First-principles data

BEEF-vdW run on orthorhombic BeSiN2 (Pna21) finished: c33 = 508 GPa, c44 = 157 GPa, c66 = 186 GPa
HSE06+D3 run on corundum-type Mg4Ta2O9 finished: V/N = 10 Å³ per atom [experiment: volume 10.82 Å³/atom (diffraction)]
MS2 run on Re2Al (I4/mmm, #139) finished: V/N = 14 Å³ per atom
GGA-PBE run on hexagonal close-packed Tl finished: effective isotropic shear modulus μ = 6.16 GPa, isotropic Young's modulus = 17.2 GPa, isotropic Poisson's ratio = 0.394, c11 = 32.1 GPa, c12 = 24.5 GPa, c13 = 21.4 GPa [experiment: shear modulus 2.66 GPa, Young's modulus 7.9 GPa (hcp, 298 K), Poisson's ratio 0.45 (polycrystal, 295 K), C11 40.8 GPa (single crystal, 300 K), C12 35.4 GPa (single crystal, 300 K, ultrasonic pulse-echo), C13 29.9 GPa (hexagonal, single crystal, 298 K)]